Calculated properties

crystal  symmetry  system  theory  volume [Å3/atom]  lab value
CsF4Ga  P4/mmm  -  PBEsol  16.5  -
D022 VPt3  I4/mmm  -  SCAN+rVV10  14.2  volume = 14.36 Å³/atom (diffraction)
AgAlS4Zn2  I-42m  -  r2SCAN  20.4  -
S3Se2TeZn6  P3m1  +1.5% isotropic strain within the (0001) plane  SevenNet-l3i5+D3(BJ) (machine-learned potential)  22.4  -
CsCl-type CoSi  -  uniaxially strained by +1% along [001]  r2SCAN  10.6  -
In2Ga2S3Se  P3m1  -  r2SCAN+D3(BJ)  24.7  -
L12 InPt3  -  -  HISS  15.9  volume = 15.86 Å³/atom (diffraction)
Tl2PtBr5F  I4mm  -  r2SCAN  29.3  -
CuSnZr  P-6m2  -  rev-vdW-DF2  18.8  -
AlInLi2S2Se2  C2  -  LDA  21.8  -
CsIrTe2  P-3m1  -  PBEsol  30.2  -
NbZn2  I4/mmm  -  PBEsol  14.8  NbZn2 (P63/mmc): volume = 15.02 Å³/atom (diffraction)